{"formula": "ordered Mg₀.₅Zn₀.₅Te", "sg": "Pna2₁, no. 33", "xc": "r²SCAN+rVV10", "net magnetization [Bohr magnetons per atom]": 0.00}
{"formula": "LiBC₂O₄F₂", "sg": "Cmcm, no. 63", "xc": "DD-r²SCANH", "computed bandgap energy [eV]": 8.90}
{"formula": "CuBe₃S₄", "sg": "P-4m2, no. 115", "xc": "r²SCAN+rVV10", "volume [Å³ per atom]": 15.0}
{"formula": "Na₂CuP", "sg": "Cmcm, no. 63", "xc": "HSE", "computed smallest direct gap [eV]": 1.49}
{"formula": "K₃Au₃Bi₂", "sg": "R-3m, no. 166", "xc": "DD-r²SCANH with spin-orbit coupling", "DD-r²SCANH direct–fundamental gap difference Eg,dir − Eg [eV]": 0.00}
{"formula": "KNiAs", "sg": "P63/mmc", "xc": "r²SCAN+rVV10", "volumetric mass density [g/cm³]": 4.13, "energy relative to the most stable decomposition products [meV per atom]": 167, "cohesive energy Ec [eV atom⁻¹]": 3.23, "total DOS at the Fermi energy [per eV per atom]": 0.92}
{"formula": "Cs₂AgCuBr₆", "sg": "I4/mmm, no. 139", "xc": "r²SCAN+rVV10", "volumetric mass density [g/cm³]": 5.11, "energy relative to the most stable decomposition products [meV per atom]": 1, "cohesive energy Ec [eV atom⁻¹]": 2.88, "total DOS at the Fermi energy [per eV per atom]": 0.19}
{"formula": "Gd₂AsTe", "sg": "I4₁/amd, no. 141", "xc": "r²SCAN", "net magnetization [Bohr magnetons per atom]": 0.00}
{"formula": "KLiS", "sg": "P4/nmm, no. 129", "xc": "r²SCAN", "bulk modulus [GPa]": 31}
{"formula": "cadmium titanate", "sg": "Pmc2₁, no. 26", "measured": "CdTiO3 (Pnma): band gap = 2.8 eV (powder, diffuse reflectance)", "xc": "HSE", "computed bandgap energy [eV]": 3.97}
{"formula": "Na₂CaZn₃As₄", "sg": "Imm2, no. 44", "xc": "GGA-PBEsol", "mean linear thermal expansion coefficient at 300 K (full QHA, PBEsol) [ppm/°C]": 26.2, "proportion of the expansion from γ > 0 modes offset by γ < 0 modes at 300 K in PBEsol [%]": 0.0}
{"formula": "RaFeO₃", "sg": "P-3m1, no. 164", "case": "element: Fe", "xc": "r²SCAN", "site-to-site spread in ⁵⁷Fe isomer shift (δ_max − δ_min) [mm/s]": 0.59, "⁵⁷Fe Mössbauer quadrupole splitting ΔEQ [mm/s]": 0.46}
{"formula": "BaLa2Sb4", "sg": "R-3m", "xc": "r²SCAN", "volume [Å³ per atom]": 36.6}
{"formula": "Pa2O4S", "sg": "R-3m", "xc": "r²SCAN", "volumetric mass density [g/cm³]": 9.65, "energy relative to the most stable decomposition products [meV per atom]": -12, "cohesive energy Ec [eV atom⁻¹]": 7.31}
{"formula": "Gd2Ga3Ge", "sg": "P-6m2", "xc": "r²SCAN", "volume [Å³ per atom]": 21.0}
{"formula": "LiLaCdAs₂", "sg": "P-3m1, no. 164", "xc": "r²SCAN", "volume [Å³ per atom]": 24.1}
{"formula": "Cs₂Co₂O₅", "sg": "I2₁3, no. 199", "xc": "r²SCAN+U", "volumetric mass density [g/cm³]": 4.27, "energy relative to the most stable decomposition products [meV per atom]": 110}
{"formula": "LaFeSi", "sg": "P4/nmm", "case": "double counting: fixed, kelvin: 600", "xc": "PBEsol+DMFT at 600 K with a fixed double counting, paramagnetic", "DMFT gap in the paramagnetic phase [eV]": 0.0, "mass renormalisation factor within DMFT": 1.5, "Sommerfeld constant per formula unit calculated within DMFT [mJ/(mol K²)]": 11.7, "maximum persistent local magnetic moment along one axis in the paramagnetic state (DMFT) [Bohr magnetons]": 0.7, "max. local √⟨m_z²⟩ (DMFT) [Bohr magnetons]": 1.90}
{"formula": "LiNbO3-type lithium osmate", "xc": "r²SCAN+rVV10", "maximum atomic magnetic moment μ_max [Bohr magnetons]": 1.02, "μ0M [T]": 0.00}
{"formula": "Ba₂CuO₂Cl₂", "sg": "I4/mmm, no. 139", "xc": "r²SCAN+rVV10", "net magnetization [Bohr magnetons per atom]": 0.00}
{"formula": "SrMgSb₂", "sg": "Imm2, no. 44", "xc": "r²SCAN", "E_f [eV atom⁻¹]": -0.87}
{"formula": "Sr₃CdO₄", "sg": "R-3m, no. 166", "xc": "r²SCAN+rVV10", "E_f [eV atom⁻¹]": -2.60}
{"formula": "lithium antimonate", "sg": "R3c, no. 161", "xc": "r²SCAN", "volumetric mass density [g/cm³]": 5.74, "cohesive energy Ec [eV atom⁻¹]": 4.36}
{"formula": "LiCuFe₂Te₄", "sg": "I-42m, no. 121", "xc": "r²SCAN", "maximum atomic magnetic moment μ_max [Bohr magnetons]": 3.45, "μ0M [T]": 0.00}
{"formula": "antimony trisulfide", "sg": "I-43d, no. 220", "xc": "r²SCAN, harmonic", "r2SCAN-calculated lowest optical vibrational frequency at Γ (minus sign for imaginary modes) [1/cm]": 9, "highest q = 0 phonon frequency from the analytic part of the r2SCAN dynamical matrix [1/cm]": 352, "lowest phonon frequency at cell-doubling wave vectors from r2SCAN (negative values denote imaginary modes) [1/cm]": 13, "r2SCAN imaginary soft-mode frequency (most negative value, 0 if none) [1/cm]": 0, "ω_max (r2SCAN) [1/cm]": 360, "average phonon frequency ⟨ω⟩ calculated with r2SCAN [1/cm]": 170}
{"formula": "antifluorite lithium sulfide", "xc": "DD-RSH-CAM", "computed difference between the lowest direct and fundamental band gaps (E_dir − Eg) in DD-RSH-CAM [eV]": 1.01}
{"formula": "Hf₂AgAuIn₂", "sg": "P-4m2, no. 115", "xc": "r²SCAN", "volumetric mass density [g/cm³]": 11.13, "cohesive energy Ec [eV atom⁻¹]": 4.24}
{"formula": "NaCa₃VN₄", "sg": "P-1, no. 2", "xc": "GGA-PBE", "volumetric mass density [g/cm³]": 3.01, "energy relative to the most stable decomposition products [meV per atom]": 0, "cohesive energy Ec [eV atom⁻¹]": 4.67}
{"formula": "Li₄HfGeN₄", "sg": "P2₁/m, no. 11", "xc": "HSE", "computed smallest direct gap [eV]": 3.43}
{"formula": "LiCd2AlS4", "sg": "I-42m", "xc": "HSEsol", "volume [Å³ per atom]": 21.9}
{"formula": "thorium dioxide", "sg": "Fm-3m, no. 225", "measured": "formation enthalpy = -1227 kJ/mol (thorianite, cubic, 298 K)", "xc": "r²SCAN", "E_f [eV atom⁻¹]": -4.20}
{"formula": "RbBe₂F₅", "sg": "P321, no. 150", "xc": "r²SCAN0", "computed bandgap energy [eV]": 10.63}